Calculated properties

Within HSE06, orthorhombic Zr3FeN (Cmcm) is found to have a density of electronic states g(E) within roughly 0.2 eV on either side of the Fermi level of 0.335 states/eV per atom. Within DD-PBE0, Be_{N} in orthorhombic CN (Pnnm) (doped with 6.25% beryllium) is found to have a calculated maximum bandgap in the neighbourhood of the Fermi energy of 2.629 eV, a calculated gap between the highest occupied and lowest unoccupied levels of 1.437 eV, a total spin magnetic moment of the cell of 1 Bohr magnetons and a maximum local spin moment of 0.193 Bohr magnetons. Au_{In}× (10-fold site) in orthorhombic AuAg4In7 (Amm2) (24-atom supercell, elemental reference states) was studied in PET-MAD-S 1.6 (machine-learned potential), where its E_f equals -0.1 eV. A (11-20)-oriented surface of trigonal SrMnTeO6 (P312) (7.6 Å thick) was studied in r2SCAN, where its net magnetization equals 0.3 μB/atom. Hf substituting for Y in YCuO3 (Pnma) (1 in 8) was studied in PET-OMat-S+D3(BJ) (machine-learned potential), where its substitution energy E_sub equals -1.2 eV. Within DD-r²SCANH, cristobalite-type GeO2 (P41212) is found to have a calculated maximum bandgap in the neighbourhood of the Fermi energy of 7.386 eV and a calculated gap between the highest occupied and lowest unoccupied levels of 7.386 eV. In experiments on GeO2 (rutile, P42/mnm), the band gap is 4.68 eV (10 K, optical absorption). monoclinic Sc2MnC2 (C2/m) was studied in PBEsol, where its bulk modulus K equals 144 GPa. Sr2AuGa4Ge3 (P-4m2) was studied in optB88-vdW, where its density of electronic states g(E) within roughly 0.4 eV on either side of the Fermi level equals 0.313 states/eV per atom. A neutral Cu interstitial in LaCu2Zn2 (I4/mmm) (25-atom cell, from the pure elements) was studied in LDA (remark: doubtful: it includes the strain energy of another functional's geometry), where its E_f equals 0.4 eV. ZrH2S2 (C2/m) was studied in PET-OMAD-S+D3(BJ) (machine-learned potential), where its Voigt–Reuss–Hill shear modulus equals 14.42 GPa, its aggregate Young's modulus Y (VRH) equals 34.96 GPa and its ν (Hill average) equals 0.212. O_{N} in rhombohedral YTaN2 (R-3m) (substituted fraction x = 1/14) was studied in optB88-vdW (remark: doubtful: it includes the strain energy of another functional's geometry), where its substitution energy E_sub equals -1.4 eV. Within SevenNet-0 (machine-learned potential), F_{N} (next to 6 Zr) in tetragonal ordered Hf0.25Zr0.75N (P4/mmm) (substituted fraction x = 1/16) is found to have a substitution energy E_sub of 0.4 eV. monoclinic Hf4Ta2NbC7 (C2/m) was studied in PET-MAD-S 1.6 (machine-learned potential), where its formation energy from the elements equals -1.0 eV/atom. Within HSEsol, CsSrCl3 (P4/mbm) is found to have a mean atomic volume of 34 Å3/atom. A film with its surfaces parallel to the (100) planes of VZnGa2 (approximately 9 Å thick, with Ti on the outermost V sites) was studied in HSE06 (remark: doubtful), where its workfunction equals 4.4 eV. Ca_{Ga}× in tetragonal CaV2Ga4 (I4/mmm) (28-atom supercell, elemental reference states) was studied in PBEsol, where its E_f equals 3.0 eV. The (10-10) surface of YSc2Al6 (P6/mmm) (20.1 Å film) was studied in LDA (remark: doubtful: it includes the strain energy of another functional's geometry), where its surface energy γ equals 1.5 J/m². Cd substituting for Mn in BaMnNiP2 (I-4m2) (1 in 5) was studied in r2SCAN, where its density of electronic states g(E) within roughly 0.4 eV on either side of the Fermi level equals 0.580 states/eV per atom. TaRu5 (P-62m) was studied in MACE-MPA-0 (machine-learned potential), where its mean atomic volume equals 15 Å3/atom. Sn_{Ta} in Ta2GaC MAX phase (substituted fraction x = 1/16) was studied in optB88-vdW (remark: doubtful: it includes the strain energy of another functional's geometry), where its substitution energy E_sub equals 4.2 eV. Within r²SCAN+D3(BJ)-ATM, Sc substituting for Hf in vacancy-ordered double perovskite Rb2HfCl6 (Fm-3m) (1 in 4) is found to have a calculated maximum bandgap in the neighbourhood of the Fermi energy of 4.385 eV and a calculated gap between the highest occupied and lowest unoccupied levels of 0.000 eV. Within HISS, a (100)-oriented surface of tetragonal Rb2N3I (P4/mbm) (12.4 Å thick) is found to have a calculated energy gap of 5.3 eV. Ti6Ir7Al16 (Fm-3m) was studied in optB86b-vdW, where its density of electronic states g(E) within roughly 0.4 eV on either side of the Fermi level equals 0.555 states/eV per atom. Ti substituting for Zr in Hf3Zr3FeBi2 (P31m) (1 in 9) was studied in PBEsol, where its substitution energy E_sub equals 0.4 eV. A (10-10)-oriented surface of trigonal Ni2Zn2Ge (P-3m1) (3.4 Å thick) was studied in BEEF-vdW, where its calculated energy gap equals 0.0 eV. Within vdW-DF3-opt2, Na_{Al} in tetragonal CuAlTe2 (I-42d) (substituted fraction x = 1/8) (remark: doubtful: it includes the strain energy of another functional's geometry) is found to have a substitution energy E_sub of 0.8 eV. tetragonal BaRh2Ge2 (I4/mmm) was studied in r²SCAN+SOC, where its density of electronic states g(E) within roughly 0.2 eV on either side of the Fermi level equals 0.247 states/eV per atom. Within HSE06, a (110)-oriented surface of tetragonal Co2ZnSi (P4/mmm) (3.8 Å thick) is found to have a workfunction of 4.7 eV. trigonal Sc2S3 (P-3m1) was studied in rev-vdW-DF2, where its mean atomic volume equals 21 Å3/atom. Within r²SCAN+rVV10, a (111)-oriented surface of L12 AgCu3 (6.4 Å thick) (remark: doubtful: it includes the strain energy of another functional's geometry) is found to have a surface energy γ of 1.6 J/m². Within HISS+SOC, the (100) surface of IrPt (P4/nmm) (8.2 Å film) (remark: doubtful: it includes the strain energy of another functional's geometry) is found to have a surface energy γ of 2.8 J/m². monoclinic ordered Sn0.4Ge0.6Te (Cm) was studied in HSE06, where its calculated maximum bandgap in the neighbourhood of the Fermi energy equals 0.712 eV and its calculated gap between the highest occupied and lowest unoccupied levels equals 0.712 eV.